DFT results

| Formula | Space group | Case | Method | Remark | Result | experiment |
|---|---|---|---|---|---|---|
| GeSn2C3 | P3m1, No. 156 | - | DFT (LDA) | - | electronic density of states near the Fermi level (within about 0.2 eV) 0.203 states/eV per atom | - |
| TaNbO5 | P21/m, No. 11 | - | DFT-PBE | - | volume per atom 14 Å³/atom | - |
| Zr4Al3 | P6/mmm | +1.2% biaxial strain in the (0001) plane | EAM (force field) | doubtful: it relaxed to a cell whose proportions differ from the given one's by over 8% | E_strain 3.141 meV per atom; avg. in-plane stress (+ = tension) 2.017 GPa | - |
| Cu2ZnGeTe4 | I-42m, No. 121 | (001) in-plane biaxial strain of +1.6% | optB88-vdW | doubtful | electronic density of states near the Fermi level (within about 0.2 eV) 0.082 states/eV per atom | - |
| Al2PBr | R-3m, No. 166 | pressurized to 0.5 GPa | DFT-PBE | - | lattice parameter a 3.772 Å; unit cell dimension c 20.00 Å; mass density 3.333 g cm⁻³; avg. NN distance rNN 2.646 Å; minimum first-shell distance around Al 2.533 Å; d_max from Al to its first coordination shell 2.533 Å | - |
| Ga4TeSe3 | P3m1, No. 156 | (0001) in-plane biaxial strain of +2.4% | r2SCAN+rVV10 | - | calculated Eg^dir 0.328 eV | - |
| NaBe3CoF9 | Cc, No. 9 | - | PBE+U | - | largest single-site spin moment (m_max) 2.810 μB | - |
| Sr2TiSnO6 | I4/m | +1% uniaxial strain along [001] | DFT-PBE | - | volume per atom 13 Å³/atom | - |
| ScAl3O6 | P-3m1, No. 164 | - | DFT (LDA) | - | calculated Eg^dir 4.184 eV | - |
| Hf2PtNiGe2 | P-4m2 | - | SevenNet-l3i5+D3(BJ) (machine-learned potential) | - | elastic constant C44 51.03 GPa; Voigt-Reuss-Hill Poisson ratio ν_VRH 0.371; vL (polycrystal) 4.392 km s⁻¹; transverse sound velocity vt of the polycrystalline aggregate 1.988 km s⁻¹; ΘD (elastic) 255.7 K | - |
| Pb2SnSSe2 | Immm, No. 71 | -1.5% axial strain in the [100] direction | DFT-PBEsol | - | lattice parameter a 4.159 Å; b lattice parameter 6.005 Å; unit cell dimension c 12.82 Å; mass density 7.497 g cm⁻³; avg. NN distance rNN 2.944 Å; minimum first-shell distance around Se 2.956 Å | - |
| α-NaS | P-62m | +2% uniaxial strain along [11-20] | DFT-PBEsol | - | reciprocal of the direction-averaged inverse hole effective mass 0.980 m0; E_strain 0.937 meV per atom; stress along the uniaxial loading direction (positive for tension) 0.878 GPa | - |
| rock-salt GeS | Fm-3m | - | DFT-r2SCAN | - | GH 53.69 GPa; polycrystalline Young's modulus (Hill) 127.6 GPa; elastic constant C11 186.4 GPa; elastic constant C12 9.12 GPa; elastic constant C44 37.91 GPa; Voigt-Reuss-Hill Poisson ratio ν_VRH 0.188 | - |
| KBSi2O6 | P212121, No. 19 | pressurized to 1.5 GPa | DFT-r2SCAN | - | d_max from K to its first coordination shell 2.645 Å; ΔV/V0 -2.318 % | - |
| MgSnF4 | Pmn21, No. 31 | - | rev-vdW-DF2 | - | formation energy from the elements -2.9 eV atom⁻¹ | - |
| WSeTe | - | 2D sheet, uniaxially strained by +1.5% along a shortest lattice vector | DFT (LDA) | doubtful | E_vac − E_CBM 4.1 eV | - |
| hcp Zr | - | pressurized to 4 GPa | DFT-r2SCAN | - | volume per atom 23 Å³/atom | Zr (P63/mmc) at ambient pressure: volume 23.28 Å³/atom (diffraction) |
| GeSi2O6 | C2, No. 5 | +2% axial strain in the [001] direction | PET-OMat-S (machine-learned potential) | - | E_strain 1.491 meV per atom; stress along the uniaxial loading direction (positive for tension) 1.746 GPa | - |
| Mg2GeSiN4 | Pc, No. 7 | +3.6% axial strain in the [100] direction | DFT-PBEsol | - | d_max from N to its first coordination shell 2.151 Å; mean transverse normal strain -0.703 % | - |
| TiCo2Al | P4/mmm, No. 123 | (001) in-plane biaxial strain of +2% | DFT-PBEsol | - | electronic density of states near the Fermi level (within about 0.2 eV) 0.711 states/eV per atom; mean magnitude of the group velocity on the Fermi surface 2.753 10⁵ m/s; largest single-site spin moment (m_max) 0.000 μB | unstrained TiCo2Al (Fm-3m): ordered moment 0.35 μB (for Co) |
| CuPt-ordered GaAlAs2 | - | +1.2% axial strain in the [0001] direction | GFN1-xTB (tight binding) | - | E_strain 0.964 meV per atom; stress along the uniaxial loading direction (positive for tension) 1.117 GPa | - |
| Pt2AuCuAl12 | P3m1, No. 156 | pressurized to 20 GPa | DFT (LDA) | - | electronic density of states near the Fermi level (within about 0.4 eV) 0.318 states/eV per atom | - |
| pyrochlore La2Ti2O7 | - | (110) in-plane biaxial strain of +3%, no out-of-plane cell relaxation | DFT-r2SCAN | - | avg. NN distance rNN 2.094 Å; minimum first-shell distance around La 2.296 Å; d_max from La to its first coordination shell 2.311 Å | - |
| Ga3PAs2 | Pmm2, No. 25 | (100) in-plane biaxial strain of +3% | DFT-PBEsol | - | d_max from P to its first coordination shell 2.426 Å; out-of-plane strain normal to (100) -1.363 % | - |